[DFT (r2SCAN)] CaHfIr2Al [#119]: electronic density of states near the Fermi level (within about 0.2 eV) = 0.468 states/eV per atom, orientationally averaged unscreened plasma frequency = 3.735 eV, bare in-plane plasma frequency ω_p,ab = 3.518 eV, intraband plasma energy for polarisation parallel to the c axis = 4.134 eV, directionally averaged resistivity–mean free path product = 18.32 10⁻¹⁶ Ω m², ab-plane ρ × λ = 20.94 10⁻¹⁶ Ω m²
[hybrid DFT (HSE06)] Ba2CuO2F2 [I4/mmm]: volume per atom = 16 Å³ per atom
[hybrid DFT (HSE06)] RhSn2 [#225]: volume per atom = 21 Å³ per atom; vs measured: RhSn2 (I4/mcm): volume = 19.37 Å³/atom (diffraction)
[DFT-PBEsol] Ir2Bi2SeS [#4]: E_form = -0.3 eV per atom
[DFT (r2SCAN)] Ga5AlN2P4 [#156], +0.8% (11-20) biaxial strain: unit cell dimension a = 3.666 Å, c-axis lattice parameter = 18.06 Å, mass per unit volume = 4.197 g/cm^3, avg. NN distance r_NN = 2.168 Å, d_min(P–first shell) = 2.293 Å, longest P–neighbour distance in the first coordination sphere = 2.374 Å
[DFT (LDA)] ScInN2 [#25] (remark: doubtful: it includes the strain energy of another functional's geometry): E_form = -1.1 eV per atom
[DFT (r2SCAN)] Zn4Sn2TeSe5 [C2/m]: minimum optical phonon frequency ω_min at the Γ point (imaginary modes negative) = -36.41 cm⁻¹
[DFT-PBEsol] In3PAs2 [P63mc]: compression modulus = 58 GPa
[hybrid DFT (HSE06)] Al4AsSbBi2 [#10], at 1 gigapascals (remark: without LO-TO splitting): highest phonon wavenumber at q = 0 (without LO–TO splitting) = 283 cm⁻¹
[PET-OMat-S (machine-learned potential)] CaScRh2 [#123]: volume per atom = 18 Å³ per atom
[DFT (r2SCAN)] Ti6Al3C2N [#8], (010) plane strained biaxially by +2.4%, remaining dimensions unchanged: avg. NN distance r_NN = 2.305 Å, d_min(C–first shell) = 2.101 Å, longest C–neighbour distance in the first coordination sphere = 2.140 Å
[hybrid DFT (HSE06)] cuprite (Cu2O), +1.5% [110]/[001] shear strain: theoretical band gap = 1.9 eV; vs measured: unstrained Cu2O (cuprite, Pn-3m): band gap = 2.17 eV
[DFT-PBEsol] Ca4PbTe5 [#139], +1.8% [100]/[001] shear strain (remark: without LO-TO splitting): highest phonon wavenumber at q = 0 (without LO–TO splitting) = 185 cm⁻¹
[DFT-PBEsol] Sc6SiGeC2 [#225], +0.8% (001) biaxial strain (remark: without LO-TO splitting): highest phonon wavenumber at q = 0 (without LO–TO splitting) = 592 cm⁻¹
[AM05] Zr3N2 [R-3m]: theoretical band gap = 0.0 eV
[SevenNet-0 (machine-learned potential)] BaSrTa2N2Se4 [#107]: minimum optical phonon frequency ω_min at the Γ point (imaginary modes negative) = -52.34 cm⁻¹